Compound, Symmetry, System, measured, Method, Cell volume per atom [Å³/atom]
Nb4TaN5, R-3m, -, -, LDA, 10.3
GaInP2, P3m1, -1.5% biaxial strain in the (0001) plane, -, GFN1-xTB (tight binding), 23.6
2H-TaS2, P63/mmc, -, volume = 19.18 Å³/atom (diffraction), PBE+D3(BJ), 18.4
HfNbO6Pb2, P4/mmm, -0.5% uniaxial strain along [001], -, MACE-MPA-0 (machine-learned potential), 14.1
CdZnTe2, P-4m2, -1.2% biaxial strain in the (110) plane, -, bond-order (force field), 30.2
Mn12P7Sm2, P-6, -, -, PBE, 13.0
PtCd2, Fm-3m, -, -, PBE, 22.5
LiRb5Se3, P-62m, at 2 GPa, -, PBE, 35.7
In2P3Tl, I-4m2, -, -, LDA, 25.1
Li3O6TlV2, Pc, -, -, PBE+U, 12.8
anti-Ruddlesden-Popper Ca4OP2, -, -, -, PET-OMat-S (machine-learned potential), 21.9
K2CuF4 (potassium tetrafluorocuprate(II)), C2/m, -, K2CuF4 (I4/mmm): volume = 15.64 Å³/atom (diffraction), SevenNet-l3i5 (machine-learned potential), 15.7
WMoSe2Te2, P3m1, -, -, rev-vdW-DF2, 22.9
C4Si3Ta, P3m1, -0.8% uniaxial strain along [0001], -, PBE, 11.5
C8GeSi7, P3m1, +1% uniaxial strain along [0001], -, PET-OMAD-S+D3(BJ) (machine-learned potential), 10.4
SrCu2Sb2, P4/nmm, +1% biaxial strain in the (001) plane, -, rev-vdW-DF2, 23.6
Hf2N4RuTi, Pmmm, at 6 GPa, -, PBE, 10.6
CoNiB2, P21/m, -1.6% uniaxial strain along [001], -, PBEsol, 7.7
KVF4, Pmmn, -, -, PBE+U, 15.5
α-quartz silica, -, +2.25% biaxial strain in the (0001) plane, unstrained SiO2 (P3221): volume = 12.54 Å³/atom (diffraction), PBEsol, 13.4
Mo2SeTe3, P-6m2, -2% biaxial strain in the (0001) plane, -, rev-vdW-DF2, 23.4
GeMg4O8Si, P3m1, -, -, r²SCAN, 10.7
Ag2BaSe4Sn, I222, +3% uniaxial strain along [001], "unstrained Ag2BaSe4Sn (I222): volume = 27.81 Å³/atom (298 K, diffraction)", MACE-MPA-0+D3(BJ) (machine-learned potential), 27.5
Ge4S3SnTe2, R3m, -, -, rev-vdW-DF2, 24.1
Hf3S7SeZr, Cm, +2.4% uniaxial strain along [010], -, PET-OMat-S+D3(BJ) (machine-learned potential), 22.3
C2HfTa, P2/m, P4/mmm order, -, r²SCAN, 11.7
GeSi, R3m, -, -, GFN1-xTB (tight binding), 23.1
BiIn2Sb, P21/m, +1.6% biaxial strain in the (001) plane, -, PBE, 31.6
Ca2O6TiZr, Fm-3m, -, -, PBE, 12.9
SiSn3, P3m1, -2% biaxial strain in the (0001) plane, -, SevenNet-0 (machine-learned potential), 31.2
Al2SSe, P-6m2, -, -, PET-OMAD-S+D3(BJ) (machine-learned potential), 21.8
IrNi2RuSi4, Pm, -, -, PBEsol, 12.8